DFT results

| Crystal | Space group | Theory | E_form [eV/atom] | expt. |
|---|---|---|---|---|
| InSI | P21/c | r²SCAN+rVV10 | -0.7 | - |
| WMoTe3Se | P-6m2 | r²SCAN+rVV10 | -0.3 | - |
| CuZn13 | C2/m, No. 12 | r2SCAN | 0.0 | - |
| Ti4NiZn | P4/mmm, No. 123 | r2SCAN | -0.2 | - |
| CsK3Zn2Sn2 | Pm | r2SCAN | -0.2 | - |
| Li2Ba2SbAs | P-6m2 | r²SCAN+rVV10 | -1.2 | - |
| MnPd3Zn2 | P4/mmm, No. 123 | r2SCAN | -0.6 | - |
| Ni3Cu3Zn | P63/m, No. 176 | r2SCAN | 0.0 | - |
| RaAl2Si2O8 | P-3 | r2SCAN | -3.3 | - |
| Na2MnNpCl8 | P2/m, No. 10 | r²SCAN+U+rVV10 | -2.0 | - |
| Sc2Fe3Ga | R-3m | r2SCAN | -0.3 | - |
| Zn2Mo3O8 | P63mc, No. 186 | r²SCAN+U | -1.9 | - |
| LiNb8O10 | I41/amd, No. 141 | r2SCAN | -2.3 | - |
| CaZnGa2 | Cmcm | r2SCAN | -0.4 | - |
| Pd3PtIn4 | R3, No. 146 | r2SCAN | -0.6 | - |
| La3Rh4Pb13 | Pm-3n, No. 223 | r2SCAN | -0.4 | - |
| Co2PdTa4Se12 | C2/m, No. 12 | r²SCAN+rVV10 | -0.8 | - |
| C13H11N3O2S | P-1 | r²SCAN+rVV10 | -0.1 | - |
| MnO(SO4) | Pnma | r²SCAN+U | -1.5 | - |
| Co9FeO20 | P-1, No. 2 | r²SCAN+U+rVV10 | -0.8 | - |
| strontium oxide | P63/mmc, No. 194 | r2SCAN | -2.9 | SrO (Fm-3m): formation enthalpy = -592 kJ/mol (298 K, Kubaschewski thermochemical tables) |
| YbTcO3 | R3c, No. 161 | r2SCAN | -2.4 | - |
| BaIrAl2 | Cmcm | r2SCAN | -0.7 | - |
| CaScPt2Zn2 | P-3m1, No. 164 | r2SCAN | -0.9 | - |